First-principles data

| Compound | Symmetry | System | Theory | Remark | Calculated E_gap [eV] | lab value |
|---|---|---|---|---|---|---|
| ordered In0.375Ga0.625Sb | R3m, rhombohedral | - | MS1 | - | 0.00 | - |
| Ir5Al4Ge | P4/mmm, tetragonal | under uniaxial strain of +2% in the [110] direction | HISS | - | 0.00 | - |
| CsHS (cesium bisulfide) | P2_1/m, monoclinic | biaxially strained by +1% in the (010) plane | DFT-r2SCAN | - | 3.63 | - |
| Al6WO12 | R-3, rhombohedral | - | LDA (VWN) | - | 3.15 | - |
| Ba2WO5 | Pnma, orthorhombic | +3% strain along [001], no Poisson relaxation | DFT-r2SCAN | - | 3.24 | unstrained Ba2WO5 (Pnma): band gap 3.9 eV (powder, UV-vis diffuse reflectance) |
| Sr3Ca3SnS8 | R-3m, rhombohedral | under uniaxial strain of +1.5% in the [11-20] direction | DFT (LDA) | - | 0.96 | - |
| Sc3CPb | Pm-3m, cubic | - | AM05 | - | 0.00 | - |
| Cs2PtF4Cl2 | I4/mmm, tetragonal | under uniaxial strain of +2% in the [001] direction | DFT (LDA) | - | 1.90 | - |
| MoSnO4 | P2_13, cubic | biaxially strained by -1.5% in the (001) plane | DFT-PBEsol | - | 2.88 | - |
| VAg2 | P6/mmm | - | DFT-r2SCAN | not the ground state; doubtful | 0.00 | - |
| chalcopyrite copper indium disulfide | I-42d, tetragonal | biaxially strained by -3% in the (100) plane | DFT-HSE06 | - | 1.30 | unstrained CuInS2 (tetragonal, I-42d): band gap 1.5 eV (direct) |
| CaCdC2N4 | R-3m, rhombohedral | 1/1 superlattice | DFT-PBEsol | - | 2.88 | - |
| Ti2VC3 | Immm, orthorhombic | - | DFT-r2SCAN | - | 0.00 | - |
| CsPbInCl6 | P312, trigonal | under uniaxial strain of -0.8% in the [11-20] direction | DFT-r2SCAN | - | 3.91 | - |
| double perovskite Ba2CdWO6 | - | - | GW (G0W0@PBEsol) | - | 4.64 | - |
| Tl2AgRhH6 | P-3m1 | - | WC | - | 1.60 | - |
| Rh2PdSn | I4/mmm | - | DFT-HSE06 | - | 0.00 | - |
| half-Heusler TaIrGe | - | biaxially strained by +1% in the (110) plane | DFT-HSE06 | - | 1.60 | unstrained TaIrGe (cubic half-Heusler (LiAlSi-type), F-43m): band gap 1.64 eV (ceramic, 300 K, UV-vis diffuse reflectance) |
| Mg2Lu2Zr | I4/mmm, tetragonal | - | DFT-HSE06 | - | 0.00 | - |
| HgTe | F-43m | - | TPSSh | - | 0.00 | band gap 0 eV (a semimetal, at an unstated temperature) |
| Cu3Au-type NbIr3 | - | +3% strain along [111], no Poisson relaxation | OFR2 | - | 0.00 | - |
| Pd8SiGe3 | I4mm | - | r²SCAN+SOC | - | 0.00 | - |
| SrHfP2O8 | P-3m1, trigonal | - | AM05+U | - | 4.20 | - |
| LiAu2Si | Fm-3m, cubic | - | DFT-HSE06 | - | 0.00 | - |